Simulation summary

In26PdN27 (F-43m, No. 216) by DFT-HSE06 → mean atomic volume 15.4 Å3/atom
MoTaTe4 (Pmn2_1, No. 31) by DFT-r2SCAN → calculated energy band gap 0.00 eV
Mg2Ge3O8 (P4_332, No. 212) by DD-RSH-CAM with spin-orbit coupling → calculated energy band gap 7.34 eV
GaPtZr (P-62c, No. 190) by DFT-r2SCAN → calculated density 11.23 g/cm³, E_compound − E_competing phases -86 meV atom⁻¹, energy of cohesion 5.82 eV atom⁻¹, total DOS at the Fermi energy 0.36 per eV per atom
Ga3Hf5 (P6_3/mcm, No. 193), (10-11) face by DFT-r2SCAN → surface energy 2.09 J/m^2
Zr3InN2 (P-6m2, No. 187) by DFT-r2SCAN → mean atomic volume 15.6 Å3/atom
Al3La2 (Cmce, No. 64) by DFT-r2SCAN → formation energy per atom -0.47 eV atom⁻¹
tetragonal tungsten bronze Ta5Ba3O15 by DFT-r2SCAN (remark: with most of the surface rearranged) → elongation of the equilibrium morphology 1, Wulff shape flatness 1.196, Wulff-shape surface energy Σγ_hkl A_hkl/ΣA_hkl 1.14 J/m^2, ΔEf (5 nm particle) -3.135 eV atom⁻¹, sphericity of the Wulff shape 0.91
Sr2InNbO6 (I4/m), (110) surface by DFT-r2SCAN → surface energy 1.20 J/m^2
La3O3Se (C2/m) by r2SCAN+rVV10 → surface energy for the energetically favored orientation and termination 0.66 J/m^2
ZrHf12N7 (R-3, No. 148), boron at an interstitial site by DFT-r2SCAN → Eb of one added B atom 1.88 eV, effective volume of one added boron atom 5.7 Å³, ΔM_tot of the cell on adding one B atom 0.00 μB
Y3Ga5O12 (Ia-3d), interstitial Al by a hydrogen-like model (on r2SCAN's band mass) (remark: a hydrogen-like estimate) → donor level below the CBM 0.03 eV
Al5GaFe6 (Cmmm, No. 65) by DFT-r2SCAN → calculated energy band gap 0.00 eV
CsAsBr4 (P2_1/c, No. 14) by r2SCAN+rVV10 → net spin moment 0.00 μB per atom
Sr3Ga2O6 (P1), (010) surface by r2SCAN+rVV10 → surface energy 1.19 J/m^2
pyrochlore samarium zirconate by DFT-r2SCAN → formation energy per atom -3.78 eV atom⁻¹; vs measured: formation enthalpy = -973 kcal/mol (298 K)
Al2Cu4Ti3 (Cmcm, No. 63), (001) face, slab: large by RPBE → chlorine adsorption energy calculated with the RPBE functional -1.772 eV
Ba3SeO6 (C2/m, No. 12) by DFT-HSE06 → calculated energy band gap 4.63 eV
SrAu2 (Imma) by DFT-r2SCAN → mean atomic volume 24.7 Å3/atom; vs measured: volume = 24.15 Å³/atom (diffraction)
IrF3 (R-3c) by r2SCAN+rVV10 → mean atomic volume 11.8 Å3/atom; vs measured: volume = 12.13 Å³/atom (diffraction)
Ag2HgGeSe3S (Cm) by r2SCAN+rVV10 → calculated energy band gap 0.30 eV
Sr2FeTaO6 (P21/c) by r2SCAN+U → net spin moment 0.00 μB per atom
B2 CuY, (111) face by r2SCAN+rVV10 → vacuum work function 2.98 eV
WMgB (Cmcm, No. 63), (010) face by BEEF-vdW, on RPBE's structures → H adsorption energy (BEEF-vdW) -0.04 eV, BEEF-vdW-computed energy of adsorption for CO -1.06 eV, BEEF-vdW adsorption energy difference E_ads(H) − E_ads(CO) 1.02 eV